{"formula": "hexagonal SrSn₅ intermetallic", "sg": "P6/mmm, no. 191", "xc": "GGA-PBEsol", "volume [Å³ per atom]": 28}
{"formula": "tetragonal tantalum nickel copper silicide TaNiCuSi₂", "sg": "I4̄m2, no. 119", "xc": "AM05", "volume [Å³ per atom]": 13}
{"formula": "cubic NbCd₃ intermetallic", "sg": "Pm3̄m, no. 221", "xc": "rVV10", "volume [Å³ per atom]": 20, "observed": "volume 18.72 Å³/atom (diffraction)"}
{"formula": "orthorhombic TaMoCuPt intermetallic", "sg": "Pmmm, no. 47", "xc": "MACE-MPA-0 (machine-learned potential)", "volume [Å³ per atom]": 15}
{"formula": "orthorhombic Ti₄Bi₂Sb₅As", "sg": "Amm2, no. 38", "xc": "HSE06 hybrid DFT", "volume [Å³ per atom]": 21}
{"formula": "t-ZrO₂", "case": "-1% uniaxial strain along [001]", "xc": "MS-B86bl", "volume [Å³ per atom]": 11, "observed": "unstrained ZrO2 (P42/nmc): volume 11.13 Å³/atom (diffraction)"}
{"formula": "orthorhombic TiAl₃ intermetallic", "sg": "Pmmm, no. 47", "xc": "PET-OMAD-S (machine-learned potential)", "volume [Å³ per atom]": 16}
{"formula": "anti-ReO3 Cu₃N", "case": "+1.5% uniaxial strain along [111]", "xc": "OFR2", "volume [Å³ per atom]": 14, "observed": "unstrained Cu3N (Pm-3m): volume 13.87 Å³/atom (diffraction)"}
{"formula": "orthorhombic Ta₄Nb₄MnFe intermetallic", "sg": "Cmmm, no. 65", "xc": "r2SCAN meta-GGA", "volume [Å³ per atom]": 16}
{"formula": "Ge2STeSe2", "sg": "Cm", "xc": "r²SCAN+D3(BJ)", "volume [Å³ per atom]": 31}
{"formula": "CsCdSb", "sg": "P4/nmm", "xc": "GGA-PBEsol", "volume [Å³ per atom]": 35}
{"formula": "triclinic K₂In₂SiGe₃O₁₂", "sg": "P1, no. 1", "xc": "GGA-PBEsol", "volume [Å³ per atom]": 13}